## Y3Pd2 in P4/mbm, tetragonal, (100) surface plane, 15.4 Å thick film
DFT (r2SCAN) results
calculated energy band gap: 0.0 eV

## VPt4 in I4/m, tetragonal, (110) surface plane, 8.7 Å thick film
hybrid DFT (HSE06) results
calculated energy band gap: 0.0 eV

## Au3Ga2Al, (001) thin film, ~10 Å thick ({001} of the parent tetragonal lattice), outermost Au replaced by Pt
hybrid DFT (HSE06) results
calculated energy band gap: 0.0 eV

## YTaN2O in Pmc21, orthorhombic, (010) surface plane, 18.4 Å thick film
DFT (r2SCAN) results
calculated energy band gap: 2.6 eV
experiment: bulk YTaN2O (alloy, Pnma): band gap 2.1 eV (diffuse reflectance)

## YSbO3 in R3m, rhombohedral
HSE12s results
calculated energy band gap: 4.8 eV

## Y2Ni2Sn, (100) thin film, ≈7-Å-thick layer with the outermost Ni substituted by Pt, indices in the ordered crystal's lattice basis
DFT (PBEsol) results
calculated energy band gap: 0.0 eV

## HfPt2S6 in R-3, rhombohedral, 2D form, 3 ML
HSE06+D3 results
calculated energy band gap: 2.4 eV

## GaO in Immm, orthorhombic, (010) surface plane, 4.0 Å thick film
DFT (r2SCAN) results
calculated energy band gap: 3.1 eV

## ZrMoN2 in Pnma, orthorhombic, (010) surface plane, 4.5 Å thick film
DFT (LDA) results
calculated energy band gap: 0.0 eV

## PtCuAl, (110) thin film, t ≈ 8 Å, outermost Cu atoms replaced with Ag
hybrid DFT (HSE06) results
calculated energy band gap: 0.0 eV

## ScMnSi in P4/nmm, tetragonal
hybrid DFT (HSE06) results
calculated energy band gap: 0.0 eV

## Sc4Te4Se in C2/m, monoclinic, (110) surface plane, 7.5 Å thick film
hybrid DFT (HSE06) results
calculated energy band gap: 0.0 eV

## Zr2B in R3m, rhombohedral
DFT (r2SCAN) results
calculated energy band gap: 0.0 eV

## In2AlPAs2 in P-3m1, trigonal, (10-10) surface plane, 10.0 Å thick film
DFT (r2SCAN) results
calculated energy band gap: 0.0 eV

## Ga5PSb4 in Imm2
hybrid DFT (HSE06) results
calculated energy band gap: 0.7 eV

## BaPt4In6 in I-42m, tetragonal, (001) surface plane, 10.0 Å thick film
DFT (PBEsol) results
calculated energy band gap: 0.0 eV

## Mg3Ga2Al, (010) thin film, ~7 Å thick ({001} of the parent tetragonal lattice), outermost Mg replaced by In
HSE12+SOC results
calculated energy band gap: 0.0 eV

## IrAsTe in P213, cubic, (001) surface plane, 15.4 Å thick film
mBEEF results
calculated energy band gap: 0.4 eV

## Sc4Pt2CuZn, (11-20) thin film, ≈9-Å-thick layer, film plane {110} in the underlying cubic frame
DFT (r2SCAN) results
calculated energy band gap: 0.0 eV

## Rb2LiRhBr6 in P-3m1, trigonal
HSE12s+SOC results
calculated energy band gap: 3.2 eV

## Cs4Pb2Cl4I3Br in Amm2
DD-r2SCANH results
remark: doubtful: differences from other cells or methods may come from unequal k-meshes, smearings or other settings
calculated energy band gap: 4.4 eV

## Cd2HgS3 in Cmc21, orthorhombic, (100) surface plane, 18.6 Å thick film
hybrid DFT (HSE06) results
calculated energy band gap: 1.9 eV

## Ti5Ru4Zn in P4/mmm, tetragonal
DFT (r2SCAN) results
calculated energy band gap: 0.0 eV

## ZrPt8 in I4/mmm, tetragonal, (100) surface plane, 8.4 Å thick film
DFT (r2SCAN) results
calculated energy band gap: 0.0 eV